crystal, symmetry, system, functional, remark, result, experimental value
HfSiN2O, Cc, -, LDA, -, formation energy -2.16 eV/atom, -
LaInSb, I4_1md, under 1.5 GPa, PBE, -, density of states within about 0.2 eV of the Fermi level 0.409 states/eV per atom, -
LiIO3, P63, +1% uniaxial strain along [0001], PET-OMat-S+D3(BJ) (machine-learned potential), -, volume 13.0 Å³/atom, unstrained LiIO3 (P63): volume = 13.44 Å³/atom (diffraction)
Al4Sb3As, Amm2, "+1.6% biaxial strain in (001), no Poisson relaxation", PBE, -, lowest optical phonon at the zone centre (negative if imaginary) 54.57 cm⁻¹, -
Li2O, Fm-3m, +2.4% biaxial strain in the (001) plane, PBE, without LO-TO splitting, highest zone-center phonon frequency 519 cm-1, "unstrained Li2O (antifluorite, Fm-3m): highest zone-centre phonon = 520 cm⁻¹ (powder, Raman spectroscopy)"
TiSi, Cmmm, +2% uniaxial strain along [100], PBEsol, -, volume 14.2 Å³/atom, -
ZnSe, Fm-3m, -, SevenNet-l3i5 (machine-learned potential), -, volume 19.4 Å³/atom, ZnSe (F-43m): volume = 22.55 Å³/atom (diffraction)
ScInN2, P3m1, -, HSE06, -, calculated smallest direct gap 2.351 eV, -
Hf2Pd, I4/mmm, lattice parameters set to Hf2Cu values, PBEsol, doubtful: the cell isn't fully relaxed, density of states within about 0.2 eV of the Fermi level 1.579 states/eV per atom; mean Fermi velocity 2.647 10⁵ m/s, -
4H-SiC, P63mc, -1.5% biaxial strain in the (0001) plane, PBE, -, "hole mass (harmonic mean over directions) 0.726 m_e; energy relative to the unstrained cell 8.948 meV/atom; mean in-plane stress, positive in tension -9.288 GPa", "unstrained SiC (4H, P63mc): hole mass = 1 m_e (density-of-states)"
SbNbAs2Cl2, P-6m2, -, PBE+D3(BJ), -, density of states within about 0.2 eV of the Fermi level 0.539 states/eV per atom, -
MgZnO2, P3m1, -, PBE, doubtful: it includes the strain energy of another functional's geometry, energy relative to the R3m structure -20.99 meV/atom, -
Co2CuAl2, I4/mmm, -, PBEsol, -, lowest optical phonon at the zone centre (negative if imaginary) 135.9 cm⁻¹, -
tantalum arsenide, I4_1md, -, PBE, -, volume 17.6 Å³/atom, -
AlB5N6, Amm2, -, PBE+D3(BJ), -, lattice constant a 6.434 Å; lattice constant b 2.590 Å; lattice constant c 13.76 Å; density 2.391 g/cm³; mean distance to the nearest neighbour 1.475 Å, -
GeSiO4, Cmmm, -0.8% [100] uniaxial strain, PBEsol, -, lowest optical phonon at the zone centre (negative if imaginary) 179.0 cm⁻¹; mean electronic relative permittivity 3.879, -
SrNiPO5, C2, -, PBE+U, -, largest spin moment on one atom 2.010 μB, -
CoAuAl, P3m1, -, EAM (force field), doubtful: it relaxed to a cell whose proportions differ from the given one's by over 8%, shear modulus (Hill average) 41.31 GPa; Young's modulus (Hill average) 112.8 GPa; elastic constant C11 209.0 GPa; elastic constant C12 116.2 GPa; elastic constant C13 98.43 GPa; elastic constant C33 206.0 GPa, -
scandium aluminate, I4/mcm, -, PBE, -, calculated band gap 2.82 eV, -
SrPbZr2O6, Pmm2, -, HSE06@PBE, "doubtful: the step to a band edge, which was taken from another method's bands, may not hold here", calculated smallest direct gap 4.908 eV, -
Al3GaO6, R3, -, HSE06@PBE, -, calculated smallest direct gap 6.384 eV, "Al3GaO6 (alloy, R-3c): band gap = 7.88 eV (film, XPS energy-loss onset)"
MnFePtNi9, P4mm, +3% shear strain between [001] and [110], SevenNet-0 (machine-learned potential), -, energy relative to the unstrained cell 2.829 meV/atom; shear stress 2.638 GPa, -
zinc metastannate, R32, initial space group R32, PBEsol, -, hole mass (harmonic mean over directions) 1.656 m_e; shear modulus (Hill average) 56.37 GPa; Young's modulus (Hill average) 152.3 GPa; elastic constant C11 273.2 GPa; elastic constant C12 153.9 GPa, -
Hf3Ru3As2P, P-6, +3% (11-20) biaxial strain, PET-MAD-S 1.6 (machine-learned potential), -, volume 16.3 Å³/atom, -